{"compound": "L10 PdPt", "space_group": "P4/mmm, tetragonal", "system": "(101) surface plane, slab thickness = 11.4 Å", "method": "DFT (PBE)", "mean distance to the nearest neighbour [Å]": 2.764, "distance between the film's outermost nuclei [Å]": 9.197, "shortest distance between two atoms [Å]": 2.744}
{"compound": "bcc elemental iron", "space_group": "Im-3m, cubic", "experiment": "ordered moment = 2.2 μB (bcc, for Fe, 0 K, neutron diffraction)", "method": "DFT (PBE)", "density of states within about 0.2 eV of the Fermi level [states/eV per atom]": 0.938, "mean Fermi velocity [10⁵ m/s]": 4.133, "spin polarisation near the Fermi level [%]": 46.80, "largest spin moment on one atom [μB]": 2.181}
{"compound": "W2MoN3", "space_group": "P-62m", "system": "(10-10) surface, 4.3 Å film", "method": "PET-MAD-S 1.6 (machine-learned potential)", "surface energy [J/m2]": 2.46}
{"compound": "β-ZrSi", "space_group": "Cmcm", "experiment": "volume = 17.49 Å³/atom (diffraction)", "method": "DFT (PBEsol)", "volume [Å³/atom]": 17.2}